Calculated properties

Compound	Space group	Case	Theory	Result	experiment
Na2YBiTe3Se	Pm	+2% biaxial strain in (010), no Poisson relaxation	hybrid DFT (HSE06)	theoretical smallest direct gap 2.200 eV	-
Ca2SeTe	P4/mmm	-	AM05	theoretical smallest direct gap 1.671 eV	-
ZrAuIn	F-43m	-	DFT (r2SCAN)	theoretical smallest direct gap 0.762 eV	-
calcium indium sulfide	Cccm	at the lattice parameters of CaGa2S4	DD-RSH-CAM	theoretical smallest direct gap 3.495 eV	unstrained CaIn2S4 (Fd-3m): optical gap 2.03 eV (powder, direct, hydrothermal microspheres, UV-Vis DRS Tauc plot)
Ga3AlP2N2	Amm2	-	r2SCAN0	theoretical smallest direct gap 1.329 eV	-
PbZn2Te3	Imm2	-	GLLB-SC	theoretical smallest direct gap 2.245 eV	-
GaAl2P2Sb	I-4m2	under 2 GPa pressure	hybrid DFT (HSE06)	theoretical smallest direct gap 1.744 eV	-
SnGe3S4	Pm	-	N12-SX	theoretical smallest direct gap 1.857 eV	Ge0.75Sn0.25S (Pnma): smallest direct gap 1.43 eV (nanostructure, diffuse reflectance)
Al2AsSb	P-4m2	-	hybrid DFT (HSE06)	theoretical smallest direct gap 1.354 eV; hole mass (harmonic mean over directions) 0.222 m_e; shear modulus (Hill average) 37.89 GPa; Young's modulus (Hill average) 95.14 GPa; elastic constant C11 122.2 GPa; elastic constant C12 25.24 GPa	-
Rb2SCl6	Fm-3m	-	PBEsol+D3(BJ)	theoretical smallest direct gap 2.240 eV	-
SiSn	P63mc	-	DD-PBE0	theoretical smallest direct gap 0.737 eV	-
Sr4GeTeI2	P2/m	[100] axis strained uniaxially by -1.5%	hybrid DFT (HSE06)	theoretical smallest direct gap 0.737 eV; energy relative to the unstrained cell 1.044 meV/atom; uniaxial stress, positive in tension -0.570 GPa	-
RbAlBr6	P1	-	DFT (PBEsol)	theoretical smallest direct gap 2.290 eV	-
KCa2InCl6	R3	at the lattice parameters of KCa2InBr6	hybrid DFT (HSE06)	theoretical smallest direct gap 5.083 eV	-
PbCdSe2	R-3m	[0001] axis strained uniaxially by -1%	DFT (r2SCAN)	theoretical smallest direct gap 1.100 eV	-
2H-molybdenum ditelluride	-	+2% uniaxial deformation along [0001], cell otherwise fixed	hybrid DFT (HSE06)	theoretical smallest direct gap 1.426 eV	MoTe2 (P63/mmc): smallest direct gap 1.06 eV (roughly, as the A exciton's energy, at an unstated temperature, by spectroscopic ellipsometry, on exfoliated multilayer flakes)
In2GaAs3	P3m1	-	MVS	theoretical smallest direct gap 1.074 eV	-
stannite-type Cu2HgSiTe4	-	[100] axis strained uniaxially by +1.6%	TASK	theoretical smallest direct gap 0.505 eV	-
CaCd2Zn2Te5	R3m	[0001] axis strained uniaxially by -1.5%	hybrid DFT (HSE06)	theoretical smallest direct gap 1.597 eV; energy relative to the unstrained cell 1.405 meV/atom; uniaxial stress, positive in tension -0.866 GPa	-
ScAlN2	P4mm	-	M06-SX	theoretical smallest direct gap 1.671 eV	-
MgZn4S4Se	R3m	biaxially strained by +2% in the (0001) plane	SOGGA	theoretical smallest direct gap 1.595 eV	-
ferroelectric LiNbO3	R3c	at 6 GPa	mBJ	theoretical smallest direct gap 4.367 eV	LiNbO3 (R3c) at ambient pressure: smallest direct gap 4.3 eV (single crystal, 298 K, direct transition)
TiHf3SSe7	P3m1	-	r2SCAN+D3(BJ)	theoretical smallest direct gap 0.393 eV	-
LiIrS2	P3m1	-	DSH	theoretical smallest direct gap 2.766 eV	-
KAgC2	P4/mmm	-0.75% biaxial strain in the (110) plane	hybrid DFT (HSE06)	theoretical smallest direct gap 3.597 eV; energy relative to the unstrained cell 1.377 meV/atom; mean in-plane stress, positive in tension -1.213 GPa	-
Ga3Al3Sb5As	P3m1	-	DD-RSH-CAM	theoretical smallest direct gap 0.592 eV	-
α′-gallium sesquisulfide	Cc	-	HSE12	theoretical smallest direct gap 3.345 eV	band gap 3.2 eV
zircon-type yttrium orthovanadate	-	biaxially strained by -1.5% in the (001) plane	DD-r2SCANH	theoretical smallest direct gap 5.513 eV	unstrained YVO4 (zircon, I41/amd): band gap 3.8 eV (single crystal, optical absorption and reflectance)
Ca2LaTaO6	R-3	-	hybrid DFT (HSE06)	theoretical smallest direct gap 5.600 eV	-
potassium hexabromotellurate	I4/m	-	GW (G0W0 from r2SCAN)	theoretical smallest direct gap 4.036 eV	-
MgZn4Se3Te2	R3m	-	DFT (r2SCAN)	theoretical smallest direct gap 1.277 eV	-
NOClF4	I4cm	under 3 GPa pressure	vdW-DF-cx	theoretical smallest direct gap 1.835 eV	-